Computed values

YZn2Ge2 in Cmcm, (001) surface, 7.9 Å film by r2SCAN => electronic DOS in a window of about ±0.2 eV centered on the Fermi energy 0.389 states/eV per atom
Ta4Mo in I4/mmm, (101) surface, 9.5 Å film by HSEsol => electronic DOS in a window of about ±0.2 eV centered on the Fermi energy 0.801 states/eV per atom
PtNi₃Al₄ in I4/mmm, #139, (100) slab, slab thickness = 8.2 Å by PBEsol => electronic DOS in a window of about ±0.2 eV centered on the Fermi energy 0.454 states/eV per atom
ThPb₃, (111) thin film, about 11 Å thick, with bismuth in place of the outermost lead by r2SCAN (remark: doubtful) => electronic DOS in a window of about ±0.2 eV centered on the Fermi energy 0.673 states/eV per atom
Ru₄CuAl₅ in P4/m, #83, (110) slab, slab thickness = 9.3 Å by vdW-DF2 => electronic DOS in a window of about ±0.2 eV centered on the Fermi energy 0.652 states/eV per atom
BaMg5Pt2 in Immm, (010) surface, 4.1 Å film by HSE12s (remark: doubtful) => electronic DOS in a window of about ±0.2 eV centered on the Fermi energy 0.495 states/eV per atom
SrAg₂GaS₄ in I4̄2m, #121 by PBEsol => electronic DOS in a window of about ±0.2 eV centered on the Fermi energy 0.335 states/eV per atom
YNbAsO in P4/nmm, #129, (100) slab, slab thickness = 3.9 Å by HSE06 => electronic DOS in a window of about ±0.2 eV centered on the Fermi energy 0.258 states/eV per atom
ZrTiGeSi₃ in C2, #5 by WC => electronic DOS in a window of about ±0.2 eV centered on the Fermi energy 0.362 states/eV per atom
La₃RuSn in P2₁/m, #11, (010) slab, slab thickness = 3.6 Å by vdW-DF-C09 => electronic DOS in a window of about ±0.2 eV centered on the Fermi energy 1.274 states/eV per atom
Ta₃WRu₂, (101) thin film, approx. thickness: 9 Å, orientation: {310} (parent cubic basis), substitution: Co for outermost Ru by r2SCAN => electronic DOS in a window of about ±0.2 eV centered on the Fermi energy 0.774 states/eV per atom, spin polarization P close to the Fermi level 3.40 %, maximum local spin moment 1.480 μB
Co2Ge3 in C2/c, (010) surface, 9.9 Å film by HSE06 => electronic DOS in a window of about ±0.2 eV centered on the Fermi energy 0.280 states/eV per atom
V₄AuSiC₂ in P6̄m2, #187, (112̄0) slab, slab thickness = 4.4 Å by rMS-RPBEl => electronic DOS in a window of about ±0.2 eV centered on the Fermi energy 0.559 states/eV per atom
Ni2TeSe3 in R-3m, sheet, 2 layers by r²SCAN+rVV10 => electronic DOS in a window of about ±0.2 eV centered on the Fermi energy 0.446 states/eV per atom
Sc₅As₄Se in Immm, #71 by HSE06 => electronic DOS in a window of about ±0.2 eV centered on the Fermi energy 0.173 states/eV per atom
LaRuNAs in P4/nmm, #129, (100) slab, slab thickness = 6.1 Å by PBEsol => electronic DOS in a window of about ±0.2 eV centered on the Fermi energy 0.583 states/eV per atom
Sc₅Al₃ in I4/mmm, #139, (100) slab, slab thickness = 4.3 Å by r2SCAN => electronic DOS in a window of about ±0.2 eV centered on the Fermi energy 1.306 states/eV per atom
Fe2PtNi4 in Cm, (010) surface, 5.1 Å film by HSE06 => electronic DOS in a window of about ±0.2 eV centered on the Fermi energy 0.254 states/eV per atom, spin polarization P close to the Fermi level 12.39 %, maximum local spin moment 3.563 μB
HfPdCu in I4mm, #107 by PBEsol => electronic DOS in a window of about ±0.2 eV centered on the Fermi energy 0.397 states/eV per atom, mean Fermi velocity ⟨vF⟩ 4.937 10⁵ m/s, Voigt–Reuss–Hill shear modulus 62.12 GPa, E_VRH 165.9 GPa, elastic constant C11 203.6 GPa, elastic constant C12 159.3 GPa
γ′-trinickel aluminide in Pm3̄m, #221 by LDA => electronic DOS in a window of about ±0.2 eV centered on the Fermi energy 1.038 states/eV per atom, mean Fermi velocity ⟨vF⟩ 2.247 10⁵ m/s, spin polarization P close to the Fermi level -25.50 %, maximum local spin moment 0.204 μB; vs experimental value: ordered moment 0.075 μB (cubic Cu3Au type (L1_2), for Ni, magnetisation)
NbRhAl₂, (110) thin film, around 8 Å in thickness, indices relative to the ordered structure's axes, outermost Al exchanged for Ru by PBEsol => electronic DOS in a window of about ±0.2 eV centered on the Fermi energy 0.859 states/eV per atom
Ti2RhC in R-3m by HSE12 => electronic DOS in a window of about ±0.2 eV centered on the Fermi energy 0.425 states/eV per atom, mean Fermi velocity ⟨vF⟩ 4.892 10⁵ m/s
SrRuSi₂, (010) thin film, around 8 Å in thickness, indices relative to the ordered structure's axes, outermost Ru exchanged for Os by PBEsol => electronic DOS in a window of about ±0.2 eV centered on the Fermi energy 0.596 states/eV per atom
HfRhAl in Pnma, #62, (010) slab, slab thickness = 8.5 Å by rev-vdW-DF2 => electronic DOS in a window of about ±0.2 eV centered on the Fermi energy 0.587 states/eV per atom
TiNbWAl in P4mm, #99 by PBEsol => electronic DOS in a window of about ±0.2 eV centered on the Fermi energy 0.559 states/eV per atom, mean Fermi velocity ⟨vF⟩ 2.741 10⁵ m/s, Voigt–Reuss–Hill shear modulus 75.92 GPa, E_VRH 198.3 GPa, elastic constant C11 273.5 GPa, elastic constant C12 136.3 GPa
TiV₄Cr in C2/m, #12, (010) slab, slab thickness = 8.3 Å by r2SCAN => electronic DOS in a window of about ±0.2 eV centered on the Fermi energy 1.231 states/eV per atom
CrCoP in Pnma, #62, (001) slab, slab thickness = 6.6 Å by r2SCAN => electronic DOS in a window of about ±0.2 eV centered on the Fermi energy 0.646 states/eV per atom, spin polarization P close to the Fermi level -20.69 %, maximum local spin moment 3.582 μB
TaPt₂, (001) thin film, with a thickness of about 10 Å by BEEF-vdW => electronic DOS in a window of about ±0.2 eV centered on the Fermi energy 0.593 states/eV per atom
SrMg₂Pt in Cmcm, #63 by r²SCAN+SOC => electronic DOS in a window of about ±0.2 eV centered on the Fermi energy 0.526 states/eV per atom
Zr₆CuAs₂ in P6̄2m, #189, (101̄0) slab, slab thickness = 19.2 Å by PBEsol => electronic DOS in a window of about ±0.2 eV centered on the Fermi energy 1.009 states/eV per atom
Zr2Rh2Au in P4/mbm by PBEsol => electronic DOS in a window of about ±0.2 eV centered on the Fermi energy 0.718 states/eV per atom, Voigt–Reuss–Hill shear modulus 49.99 GPa, E_VRH 136.9 GPa, elastic constant C11 225.7 GPa, elastic constant C12 156.9 GPa, elastic constant C13 150.2 GPa
Rh₂In₃ in P3̄m1, #164, (0001) slab, slab thickness = 16.4 Å by r²SCAN+SOC => electronic DOS in a window of about ±0.2 eV centered on the Fermi energy 0.485 states/eV per atom